Computed values

B1 RbBr
functional: DFT (PBEsol)
lattice constant a: 6.848 Å
density: 3.421 g/cm³
mean distance to the nearest neighbour: 3.424 Å
experimental value: a = 6.85 Å, density 3.35 g/cm³ (face-centred cubic)

orthorhombic BaI2 in Pnma
functional: DFT (PBE)
lattice constant a: 8.969 Å
lattice constant b: 5.428 Å
lattice constant c: 10.84 Å
density: 4.924 g/cm³
mean distance to the nearest neighbour: 3.543 Å
experimental value: a = 8.922, b = 5.304, c = 10.695 Å (diffraction, on the paper's own axes), density 5.15 g/cm³ (C23)